DFT results

Compound	Symmetry	Functional	Bulk modulus B0 [GPa]	measured
MgHfS₃	#148	r²SCAN+rVV10	82	-
MgGa₂SnAs₄	#82	r²SCAN+rVV10	64	-
CrN₂	#187	r2SCAN	347	CrN2 (P63/mmc): bulk modulus = 286 GPa (in situ high-pressure X-ray diffraction)
Mo3O7F2	Amm2	r2SCAN	187	-
TlMnO2	P-1	r2SCAN	28	-
FeV₂O₆	#14	r²SCAN+U	44	-
CoTiNb₂O₈	#5	r²SCAN+U	172	-
Zn2Ru5Te12	Pmn21	r²SCAN+rVV10	99	-
LiMgAlF₆	#163	r2SCAN	95	-
Fe₂AlGe₂	#156	r²SCAN+rVV10	104	-
LiGeTe₂	#166	r²SCAN+rVV10	41	-
K₂F	#164	r2SCAN	12	-
KUS₃	#194	r2SCAN	31	-
ZnSi₄C₄	#164	r2SCAN	187	-
Lu₂Sc₄SiS₅	#63	r2SCAN	97	-
ReTeS	F-43m	r²SCAN+rVV10	86	-
TaNb₂Sn	#115	r2SCAN	178	-
Y₃C₂	#164	r²SCAN+D4	58	-
WC-type MoN	#187	PBEsol	380	MoN (P63mc): bulk modulus = 360 GPa (polycrystal, ultrasonic velocities)
MgNb₆O₁₆	#1	r2SCAN	151	-
Ba₃FeWMoO₉	#99	r2SCAN	132	-
Fe2PdF6	P42/mnm	r²SCAN+U	108	-
MgGeTe₂	#166	r²SCAN+rVV10	53	-
Sc₃Os₃Ge₂Si	#189	r2SCAN	185	-
Cs₂HfWB₂O₉	#20	r2SCAN	40	-
YIn₂	#141	r2SCAN	59	-
ScZr₄B₄C₃	#164	r2SCAN	216	-
LiScO₂	#141	r2SCAN	131	-
AlTiN₂	#129	r²SCAN+rVV10	286	-
3C-SiC	#216	r2SCAN	227	bulk modulus = 225 GPa (zinc blende (3C, beta), quoted earlier experiment)
MgZn2As2	P-3m1	r2SCAN	70	-
Sc₂Mg₃Ga₆Al₉	#166	r2SCAN	78	-